Simulation summary

- Hg3SSeTe (space group No. 156): PET-OMat-S (machine-learned potential) volume per atom 31.5 Å^3/atom
- NaLaSn2O6 (space group No. 121), -1% (110) biaxial strain: MACE-MPA-0 (machine-learned potential) volume per atom 13.1 Å^3/atom
- Sc8InGaAl2N12 (space group No. 2): DFT-r2SCAN volume per atom 10.8 Å^3/atom
- ordered CuGa0.5Al0.5O2 (space group No. 164), uniaxial strain ε = +1% along [0001]: PET-MAD-S 1.6+D3(BJ) (machine-learned potential) volume per atom 10.3 Å^3/atom
- CuAl3 (space group No. 123): DFT-PBEsol volume per atom 14.7 Å^3/atom
- Co2PtPd (space group P4mm): DFT-PBE volume per atom 13.4 Å^3/atom
- PdFe (space group No. 221): DFT-PBE (remark: not the ground state) volume per atom 14.2 Å^3/atom
- ordered Cd0.5Hg0.5Se0.5Te0.5 (space group No. 160), pressure: 3 GPa: DFT-PBE volume per atom 31.1 Å^3/atom
- zincblende ZnS (space group No. 216): r2SCAN+D3(BJ) volume per atom 19.1 Å^3/atom [lab value: volume = 19.09 Å³/atom (diffraction)]
- ordered Hg0.5Zn0.5S0.5Se0.5 (space group No. 160): PET-MAD-S 1.6 (machine-learned potential) volume per atom 24.4 Å^3/atom
- AlB2-type YB2 (space group P6/mmm), +0.8% biaxial strain in the (0001) plane: PET-OMat-S (machine-learned potential) volume per atom 12.2 Å^3/atom [lab value: unstrained YB2 (P6/mmm): volume = 12.12 Å³/atom (diffraction)]
- NiAl5 (space group No. 12): DFT-r2SCAN volume per atom 14.5 Å^3/atom
- δ-ZrH2: DFT-r2SCAN volume per atom 9.2 Å^3/atom [lab value: ZrH2 (I4/mmm): volume = 9.25 Å³/atom (diffraction)]
- SnZnS2 (space group No. 187): rVV10 volume per atom 27.8 Å^3/atom
- ordered Sc0.6Al0.4N (space group No. 166): DFT-PBEsol volume per atom 10.0 Å^3/atom
- Cs2GeSnBr2Cl4 (space group I4/mmm): PET-MAD-S 1.6 (machine-learned potential) volume per atom 33.5 Å^3/atom
- ordered In0.5Ga0.5As (space group No. 156), pressure: 4 GPa: vdW-DF-C09 volume per atom 24.5 Å^3/atom
- AuZn2Ga2 (space group No. 37), -0.5% (010) biaxial strain: DFT-PBE volume per atom 18.1 Å^3/atom
- AlB3P4 (space group No. 215), uniaxial strain ε = +1.5% along [111]: GFN1-xTB (tight binding) volume per atom 14.5 Å^3/atom
- 6H-SiC (space group P63mc), -1% biaxial strain in the (0001) plane: GFN1-xTB (tight binding) volume per atom 11.1 Å^3/atom [lab value: unstrained SiC (6-layer polytype, P63mc): volume = 10.36 Å³/atom (diffraction)]
- CsAlF4 (space group No. 119): RPBE volume per atom 23.9 Å^3/atom [lab value: CsAlF4 (P-62m): volume = 16.12 Å³/atom (diffraction)]
- SiO2 (space group P6222), -1.2% biaxial strain in the (10-10) plane: Tersoff (force field) volume per atom 14.1 Å^3/atom [lab value: unstrained SiO2 (P6222): volume = 13.23 Å³/atom (diffraction)]
- In2Al2N3P (space group No. 6): DFT-PBEsol volume per atom 14.9 Å^3/atom
- ordered HgSe0.5Te0.5 (space group No. 47): DFT-r2SCAN volume per atom 26.1 Å^3/atom